Calculated properties

Within r²SCAN+SOC, Al on the In site (Al<sub>In</sub>) in CuInBrI<sub>3</sub> [#1] (1 out of 5) (remark: doubtful: it includes the strain energy of another functional's geometry) is found to have a substitution energy of -0.72 eV.
Within HSE03+SOC, a (100) slab of Pt<sub>4</sub>CuSn [#12] (film 6.6 angstroms in thickness) is found to have a work function of 5.11 eV.
La<sub>2</sub>O<sub>3</sub> [#167] was studied in r²SCAN-L (remark: doubtful: the cell isn't fully relaxed), where its volume equals 17.5 Å³/atom. Experiment gives La2O3 (Ia-3) a volume of 18.62 Å³/atom (diffraction).
Within LDA (VWN), a (110) slab of YAg<sub>2</sub>Al [#225] (film 11.9 angstroms in thickness) (remark: doubtful: it includes the strain energy of another functional's geometry) is found to have a surface energy of 1.35 J/m2.
A neutral Ag-on-Pd antisite defect (Ag<sub>Pd</sub>) (site 1 of 3) in Pd<sub>3</sub>AgSe<sub>6</sub> [#146] (relative to the pure elements, supercell of 40 atoms) was studied in PBEsol, where its formation energy equals 1.08 eV.
A neutral H interstitial defect (H<sub>i</sub>) in Zr<sub>2</sub>TiSe<sub>6</sub> [#164] (relative to the pure elements, supercell of 36 atoms) was studied in optB88-vdW (remark: doubtful: it includes the strain energy of another functional's geometry), where its formation energy equals 2.34 eV.
Within sX-LDA, SrPb<sub>2</sub>F<sub>6</sub> [#71] is found to have a calculated smallest direct gap of 6.114 eV.
Ta on the Ge site (Ta<sub>Ge</sub>) in A15 Nb<sub>3</sub>Ge [#223] (1 out of 8) was studied in PBEsol, where its substitution energy equals 0.63 eV.
BaTiH<sub>4</sub> [#166] was studied in HSE12s, where its density of states within about 0.2 eV of the Fermi level equals 0.321 states/eV per atom.
Ta<sub>7</sub>Se<sub>12</sub> [#12] was studied in HSE06+D3(BJ), where its calculated band gap equals 0.00 eV.
Within r²SCAN, a (110) slab of Fe<sub>7</sub>Ga<sub>3</sub> [#12] (film 10.5 angstroms in thickness) is found to have a magnetic moment of 1.82 μB/atom.
Co<sub>8</sub>Ga<sub>7</sub>Ni [#65] (intermediate defect pair) was studied in r²SCAN, where its density of states within about 0.4 eV of the Fermi level equals 0.666 states/eV per atom.
BaRa<sub>3</sub>F<sub>8</sub> [#221] was studied in HISS, where its electron effective mass equals 0.46 m_e.
Within MVS, V<sub>4</sub>ZnGeC<sub>2</sub> [#187] is found to have a density of states within about 0.2 eV of the Fermi level of 0.537 states/eV per atom.
Within r²SCAN, Pb on the Cu site (Pb<sub>Cu</sub>) in chalcopyrite CuBS<sub>2</sub> (10% Pb doping) is found to have a lattice constant a of 5.104 Å, a lattice constant c of 8.960 Å, a mean distance from the doped site to its 4 nearest neighbours of 2.681 Å and a change in volume per atom of 3.784 %.
Within PBEsol, Nb2WRuO8 [Cmmm] is found to have a density of states within about 0.4 eV of the Fermi level of 0.311 states/eV per atom, a shear modulus (Hill average) of 107.8 GPa, a Young's modulus (Hill average) of 284.7 GPa, a Poisson's ratio (Hill average) of 0.320, a longitudinal speed of sound in a polycrystal of 7.415 km/s and a transverse speed of sound in a polycrystal of 3.816 km/s.
Within N12, a neutral Co-on-Pt antisite in Fe2CoPt [I-4m2] (36-atom cell, from the pure elements) (remark: doubtful: it includes the strain energy of another functional's geometry) is found to have a formation energy of 0.88 eV.
Within r²SCAN, a neutral Sc-on-In antisite (site 1 of 2) in ScInAlN3 [P3m1] (36-atom cell) is found to have a calculated widest gap near the Fermi level of 1.843 eV and a calculated gap between filled and empty levels of 1.843 eV.
Within r²SCAN, Fe on the Cu site (Fe<sub>Cu</sub>) (site 1 of 2) in luzonite Cu<sub>3</sub>AsS<sub>4</sub> (1 out of 12) is found to have a substitution energy of 0.02 eV.
A neutral Mo-on-W antisite defect (Mo<sub>W</sub>) in WMo<sub>2</sub>C<sub>3</sub> [#189] (36 atoms/cell) was studied in r²SCAN, where its density of states within about 0.4 eV of the Fermi level equals 0.197 states/eV per atom.
A neutral Al-on-Cu antisite in Cu2ZnAlTe4 [I-42m] (32-atom cell, from the pure elements) was studied in MACE-MPA-0 (machine-learned potential), where its formation energy equals -1.12 eV.
A (10-10) slab of wurtzite LiBr (film 7.2 angstroms in thickness) was studied in LDA, where its electron affinity equals 2.72 eV.
Within r²SCAN+SOC, Sb on the Sn site (Sb<sub>Sn</sub>) in Mo<sub>6</sub>SnSe<sub>8</sub> Chevrel phase (1 out of 4) (remark: doubtful: it includes the strain energy of another functional's geometry) is found to have a substitution energy of 0.87 eV.
Within r²SCAN, HfZr<sub>2</sub>Co<sub>3</sub> [#164] is found to have a density of states within about 0.4 eV of the Fermi level of 0.530 states/eV per atom and a spin polarisation near the Fermi level of 59.18 %.